YbFeGe (C2/m): calculated and measured properties

Volume
- calculated, DFT-PBEsol: 17.15 Å³/atom
- calculated, DFT-r2SCAN: 19.48 Å³/atom
- experiment: 18.36 Å³/atom (diffraction)